DFT (r2SCAN) predicts that chromium sulfide bromide (Pmmn) has a magnetic moment of 1.0 μB per atom. In the lab, it shows a saturation moment per atom of 0.9167 μB (orthorhombic layered van der Waals, single crystal, in a saturating field, magnetization). r2SCAN+rVV10 gives Th3Bi2O8I2 (R-3m) a magnetic moment of 0.0 μB per atom. r2SCAN+rVV10 predicts that aluminum titanate (P-1) has a magnetic moment of 0.0 μB per atom. DFT (r2SCAN) predicts that SrYb (Fd-3m) has a magnetic moment of 0.0 μB per atom. DFT (r2SCAN) gives ThPb2O4 (P4/nmm) a magnetic moment of 0.0 μB per atom. DFT (r2SCAN) predicts that AlNaGeO4 (Pmc2_1) has a magnetic moment of 0.0 μB per atom. DFT (PBE) predicts that Cs3TaTe4 (Cmc21) has a magnetic moment of 0.0 μB per atom. DFT (PBE) gives UIr2Si2 (P4/nmm) a magnetic moment of 0.0 μB per atom. r2SCAN+rVV10 gives Au2Hg3S4 (I-42m) a magnetic moment of 0.0 μB per atom. DFT (r2SCAN) predicts that CuZrSi (Pnma) has a magnetic moment of 0.0 μB per atom. r2SCAN+U gives WLiF4 (Cmmm) a magnetic moment of 0.5 μB per atom. r2SCAN+D4 predicts that Sb3AsO6 (R-3m) has a magnetic moment of 0.0 μB per atom.